First-principles data

Sn2Si3C2Ge3 in R3m; DFT (PBE); lattice parameter a: 3.790 Å; c-axis lattice parameter: 47.28 Å; volumetric mass density: 4.773 g cm⁻³; mean distance to the closest neighbouring atom: 2.185 Å
Al$_{7}$As$_{3}$P$_{4}$ in R3m, rhombohedral, R3m atomic arrangement with 43% mixed pairs; DFT (PBE); lattice parameter a: 3.960 Å; c-axis lattice parameter: 67.92 Å; volumetric mass density: 2.902 g cm⁻³; mean distance to the closest neighbouring atom: 2.404 Å
Al$_{2}$LaLuO$_{6}$ in I$\bar{4}$2m, tetragonal, (001)-plane biaxial strain: -2%; DFT (PBEsol); lattice parameter a: 5.125 Å; c-axis lattice parameter: 7.620 Å; volumetric mass density: 7.696 g cm⁻³; mean distance to the closest neighbouring atom: 1.972 Å; shortest Lu–neighbor distance in the first coordination shell: 2.252 Å; maximum first-shell Lu–neighbour separation r$_{max}$: 2.252 Å
BaErMn$_{2}$O$_{5}$ in P4/nmm, tetragonal; PBE+U; lattice parameter a: 5.590 Å; c-axis lattice parameter: 7.733 Å
As$_{2}$In$_{6}$P$_{3}$Sb in P$\bar{4}$m2, tetragonal, at a pressure of 8 GPa; DFT (PBEsol); lattice parameter a: 4.130 Å; c-axis lattice parameter: 17.45 Å; volumetric mass density: 5.877 g cm⁻³; mean distance to the closest neighbouring atom: 2.502 Å; shortest P–neighbor distance in the first coordination shell: 2.477 Å; maximum first-shell P–neighbour separation r$_{max}$: 2.478 Å
Br$_{2}$Fe, two-dimensional (2D) nanosheet; r2SCAN meta-GGA; lattice parameter a: 3.726 Å; mean distance to the closest neighbouring atom: 2.613 Å; vertical height h between the lowest and highest atoms: 2.968 Å
CoFeNi$_{2}$ in Pmm2, orthorhombic; DFT (PBEsol); lattice parameter a: 3.475 Å; unit-cell parameter b: 3.507 Å; c-axis lattice parameter: 10.40 Å; volumetric mass density: 9.119 g cm⁻³; mean distance to the closest neighbouring atom: 2.445 Å; shortest Ni–neighbor distance in the first coordination shell: 2.448 Å
Ba$_{3}$O$_{8}$Ti$_{3}$ in C2/m, monoclinic, -2% strain applied along the [100] axis; DFT (PBE); lattice parameter a: 9.888 Å; unit-cell parameter b: 5.706 Å; c-axis lattice parameter: 7.061 Å; volumetric mass density: 5.700 g cm⁻³; mean distance to the closest neighbouring atom: 2.145 Å; shortest O–neighbor distance in the first coordination shell: 1.885 Å
Bi₂FeAlO₆ in Pmm2, orthorhombic, ε_biax = +1% in the (001) plane; rev-vdW-DF2 (remark: not the ground state); lattice parameter a: 3.724 Å; unit-cell parameter b: 7.438 Å; c-axis lattice parameter: 4.651 Å; volumetric mass density: 7.692 g cm⁻³; mean distance to the closest neighbouring atom: 1.951 Å; shortest Bi–neighbor distance in the first coordination shell: 2.321 Å
Bi$_{2}$FeO$_{6}$Sc in R3, rhombohedral, (0001)-plane biaxial strain: +1%; DFT (PBEsol); lattice parameter a: 5.700 Å; c-axis lattice parameter: 13.95 Å; volumetric mass density: 7.802 g cm⁻³; mean distance to the closest neighbouring atom: 2.065 Å; shortest Bi–neighbor distance in the first coordination shell: 2.279 Å; maximum first-shell Bi–neighbour separation r$_{max}$: 2.512 Å
Bi$_{3}$Ge$_{4}$ScTe$_{10}$ in Pm, monoclinic; r2SCAN meta-GGA; lattice parameter a: 9.684 Å; unit-cell parameter b: 6.027 Å; c-axis lattice parameter: 10.08 Å; volumetric mass density: 6.322 g cm⁻³; mean distance to the closest neighbouring atom: 2.838 Å; lattice parameter β (conventional cell): 92.37 degrees
Cd$_{5}$Hg$_{3}$Te$_{8}$ in Pm, monoclinic; DFT-LDA; lattice parameter a: 7.857 Å; unit-cell parameter b: 4.553 Å; c-axis lattice parameter: 14.91 Å; volumetric mass density: 6.800 g cm⁻³; mean distance to the closest neighbouring atom: 2.784 Å; lattice parameter β (conventional cell): 90.04 degrees
O$_{7}$Ru$_{2}$VY in C2/c, monoclinic; PBE+U; lattice parameter a: 9.967 Å; unit-cell parameter b: 9.956 Å; c-axis lattice parameter: 7.053 Å; lattice parameter β (conventional cell): 134.6 degrees
S$_{2}$SeSn$_{2}$Te in P3m1, trigonal; PBE+D3(BJ); lattice parameter a: 3.805 Å; c-axis lattice parameter: 11.96 Å; volumetric mass density: 5.626 g cm⁻³; mean distance to the closest neighbouring atom: 2.695 Å; shortest Te–neighbor distance in the first coordination shell: 2.921 Å; maximum first-shell Te–neighbour separation r$_{max}$: 2.921 Å
YbMg2Sb2 in P-3m1, -1.5% biaxial strain in the (0001) plane; DFT (PBEsol); lattice parameter a: 4.555 Å; c-axis lattice parameter: 7.482 Å; volumetric mass density: 5.746 g cm⁻³; mean distance to the closest neighbouring atom: 2.883 Å; shortest Mg–neighbor distance in the first coordination shell: 2.809 Å; maximum first-shell Mg–neighbour separation r$_{max}$: 2.924 Å [measured: unstrained YbMg2Sb2 (P-3m1): a = 4.65, c = 7.54 Å (X-ray diffraction)]
SiGe3O8 in C2; DFT (PBEsol); lattice parameter a: 7.067 Å; unit-cell parameter b: 7.058 Å; c-axis lattice parameter: 7.091 Å; volumetric mass density: 3.512 g cm⁻³; mean distance to the closest neighbouring atom: 1.700 Å; lattice parameter β (conventional cell): 90.05 degrees
N$_{5}$Nb$_{3}$Zr$_{2}$ in R$\bar{3}$m, rhombohedral, at a pressure of 20 GPa; DFT (PBEsol); lattice parameter a: 3.089 Å; volumetric mass density: 8.512 g cm⁻³; mean distance to the closest neighbouring atom: 2.171 Å; mean bond length between the Zr site and its 6 nearest neighbours: 2.207 Å
Mn3FeSi4 in R3, +2% uniaxial strain along [0001]; DFT (PBE); lattice parameter a: 6.342 Å; c-axis lattice parameter: 7.922 Å; volumetric mass density: 6.013 g cm⁻³; mean distance to the closest neighbouring atom: 2.283 Å; shortest Fe–neighbor distance in the first coordination shell: 2.295 Å; maximum first-shell Fe–neighbour separation r$_{max}$: 2.772 Å
SeZn in R3m, rhombohedral; DFT (PBEsol); lattice parameter a: 3.985 Å; c-axis lattice parameter: 58.68 Å; volumetric mass density: 5.348 g cm⁻³; mean distance to the closest neighbouring atom: 2.441 Å; shortest Se–neighbor distance in the first coordination shell: 2.440 Å; maximum first-shell Se–neighbour separation r$_{max}$: 2.447 Å [measured: SeZn (F-43m): density = 5.266 g/cm³]
Ge$_{2}$Si$_{2}$Ti$_{3}$V in Pmmm, orthorhombic, at a pressure of 12 GPa; DFT (PBE); lattice parameter a: 3.503 Å; unit-cell parameter b: 4.256 Å; c-axis lattice parameter: 7.434 Å; volumetric mass density: 5.932 g cm⁻³; mean distance to the closest neighbouring atom: 2.542 Å; shortest Ti–neighbor distance in the first coordination shell: 2.538 Å
Ge$_{5}$Sn$_{3}$ in P3m1, trigonal, at a pressure of 1 GPa; DFT (PBE); lattice parameter a: 4.258 Å; c-axis lattice parameter: 14.20 Å; volumetric mass density: 5.358 g cm⁻³; mean distance to the closest neighbouring atom: 2.581 Å; shortest Ge–neighbor distance in the first coordination shell: 2.487 Å; maximum first-shell Ge–neighbour separation r$_{max}$: 2.679 Å
MoS$_{4}$Ta in P$\bar{6}$m2, hexagonal; rev-vdW-DF2; lattice parameter a: 3.246 Å; c-axis lattice parameter: 12.25 Å; volumetric mass density: 6.021 g cm⁻³; mean distance to the closest neighbouring atom: 2.443 Å
Ti2WSi2Ge4 in C2; r2SCAN meta-GGA; lattice parameter a: 4.826 Å; unit-cell parameter b: 8.373 Å; c-axis lattice parameter: 6.624 Å; volumetric mass density: 7.770 g cm⁻³; mean distance to the closest neighbouring atom: 2.592 Å; lattice parameter β (conventional cell): 90.17 degrees
CdS in P6$_{3}$/mmc, hexagonal; DFT (PBE); lattice parameter a: 3.877 Å; c-axis lattice parameter: 6.477 Å; volumetric mass density: 5.690 g cm⁻³; mean distance to the closest neighbouring atom: 2.763 Å; shortest Cd–neighbor distance in the first coordination shell: 2.763 Å; maximum first-shell Cd–neighbour separation r$_{max}$: 2.763 Å [measured: CdS (wurtzite, P63mc): density = 4.83 g/cm³]